Task: estimate the r²SCAN result for CaCu5 in P6/mmm.
Answer: V/N 14.7 Å3/atom

Task: estimate the r2SCAN+rVV10 result for RaSn(BO3)2 in R-3, #148.
Answer: V/N 13.2 Å3/atom

Q: What does r²SCAN give for Ca2Pt2Si in Fdd2?
A: The V/N is 20.9 Å3/atom.

Q: What does r²SCAN give for MnPdGe in P-62m, #189?
A: The V/N is 15.4 Å3/atom.
Experiment gives MnPdGe (P-62m) a volume of 15.17 Å³/atom (diffraction).